Formula  Space group  Case  Functional  Remark  Result  experiment
GeSi2N4  P21/m  (010) surface, 7.4 Å film  LDA  -  ionization potential (IP) 6.1 eV  -
TaSn2S3Se3  Cm  -  LDA  -  theoretical band gap Eg 0.0 eV  -
β-zirconium nitride chloride  -  nanosheet, 2 monolayers  PBE+D3(BJ)  -  cleaving energy 0.3 J m⁻²  -
InAl3  -  (0001)-oriented film, around 8 angstroms thick, outermost indium swapped out for yttrium  GGA-PBE  -  work function Φ 3.5 eV  -
NbWO4  P-421m  -  r²SCAN  -  electronic DOS in a window of about ±0.4 eV centered on the Fermi energy 0.340 states/eV per atom  -
NbNiAl2  I-4m2  (100) surface, 5.7 Å film  GGA-PBEsol  -  work function Φ 4.3 eV  -
Cr3PtSe8  -  nanosheet  GGA-PBE  -  avg. NN distance rNN 2.503 Å; thickness t measured between outermost atomic centres 2.986 Å; lattice parameter a 6.995 Å; mean separation ⟨d⟩ between chromium and its 6 closest neighbors 2.501 Å; mean separation ⟨d⟩ between platinum and its 6 closest neighbors 2.528 Å  -
ZrSn2Se6  -  nanosheet  rSCAN  -  average electron effective mass 0.52 mₑ  -
wurtzite CdTe  P63mc  (11-20) surface, 11.7 Å film  BLYP  doubtful: it includes the strain energy of another functional's geometry  surface energy γ 0.1 J m⁻²  -
GaAl2N3  P63mc  gallium-site tin, 1-in-8 replacement  SCAN  -  theoretical largest Eg near the Fermi energy 2.963 eV; theoretical highest occupied to lowest unoccupied eigenvalue gap 0.000 eV  GaAl2N3 (alloy, P63mc): band gap = 4.87 eV (film, optical transmittance and reflectance)
WSSe  Imm2  nanosheet, 1-layer slab  revTPSS  -  EA 3.7 eV  -
nickel carbonate  R-3c  -  GGA-PBEsol  -  largest atomic spin magnetic moment 1.557 μ_B  ordered moment = 1.9 μB (for Ni, at 4.5 K, by neutron diffraction, on a powder)
CdP2  Pna21  neutral Cd vacancy, 24-atom cell, Cd-rich  PBEsol+D3(BJ)  doubtful  energy of formation 2.8 eV  -
silica  P6322  neutral silicon-site vacancy, 36-atom supercell, O-rich conditions  GGA-PBE  -  energy of formation 7.7 eV  -
Fe2Ni2Tl2Te3S  C2  -  LDA  not the ground state  net spin moment 0.4 μ_B/atom  -
KAlGeO4  P63  -  GGA-PBE  -  D_calc 3.009 g/cc; avg. NN distance rNN 1.935 Å; lattice parameter a 5.318 Å; unit cell dimension c 9.132 Å; mean separation ⟨d⟩ between potassium and its 9 closest neighbors 3.033 Å  -
Fe2ZnHgSb4  P-3m1  neutral zinc on the mercury site, pure-element reservoirs, 48-atom supercell  MACE-MPA-0 (machine-learned potential)  -  energy of formation -0.2 eV  -
PdPb2  I4/mcm  Ag substituting for Pd, 1 in 8  GGA-PBE  -  lattice parameter a 7.062 Å; unit cell dimension c 5.932 Å; average distance from the dopant site to its 10 nearest neighbors 3.067 Å; per-atom volume change ΔV/V0 1.335 %  -
Bi3SbS6  -  bismuth-site lead (site 2 of 3) in a sheet, 1-in-6 replacement  GGA-PBEsol  -  lattice parameter a 3.968 Å; unit cell dimension b 6.852 Å; thickness t measured between outermost atomic centres 6.598 Å; average distance from the dopant site to its 6 nearest neighbors 2.894 Å; areal strain based on area per atom 0.155 %  -
spinel cadmium indate  -  neutral indium-site vacancy, pure-element reservoirs, 28-atom supercell  GGA-PBE  -  energy of formation 8.3 eV  -
BaCu2As2  -  (101)-oriented film, ~8 Å thick, indexed on the ordered crystal's axes  optB88-vdW  -  work function Φ 4.6 eV  -
Pb4Hf3ZrO12  I4mm  -  GGA-PBE  -  average electron effective mass 0.30 mₑ  -
(10-11)-oriented ilmenite sodium niobate surface  -  8.9 Å thick film  GGA-PBEsol  -  theoretical band gap Eg 3.8 eV  NaNbO3 (Pbcm): optical gap = 3.5 eV (at an unstated temperature, by electron energy-loss spectroscopy, on a polycrystal)
YPaO4  I41/amd  neutral lithium interstitial defect, pure-element reservoirs, 24-atom supercell  MACE-MPA-0 (machine-learned potential)  -  energy of formation 0.8 eV  -